When PdAgTl2Cl6 [I4/m] is calculated with r2SCAN, the cell length a is 7.055 angstrom and the unit cell dimension c is 10.05 angstrom. When Ag_Pd in δ-Pd2Al3 (on 1 of 18 sublattice sites) is calculated with r2SCAN, the cell length a is 4.229 angstrom, the unit cell dimension c is 5.162 angstrom, the average nearest-neighbor distance at the 11-coordinate dopant site is 2.739 angstrom and the atomic volume change ΔΩ/Ω_0 is 0.541 %. When Co substituting for Rh in LiZrRhSn [F-43m] (1 in 8) is calculated with r2SCAN, the cell length a is 6.421 angstrom, the average nearest-neighbor distance at the 8-coordinate dopant site is 2.731 angstrom and the atomic volume change ΔΩ/Ω_0 is -0.965 %. We ran HSE06 on TiO2(B) [C2/m] and found that its cell length a is 12.17 angstrom, its b is 3.724 angstrom, its unit cell dimension c is 6.538 angstrom, its calculated density is 3.746 g/cc, its avg. NN distance r_NN is 1.844 angstrom and its conventional-cell β is 107.0 °. Experiment gives TiO2 (C2/m) a = 12.197, b = 3.754, c = 6.535 Å (on the paper's own axes) and a density of 3.73 g/cm³ (TiO2(B), monoclinic).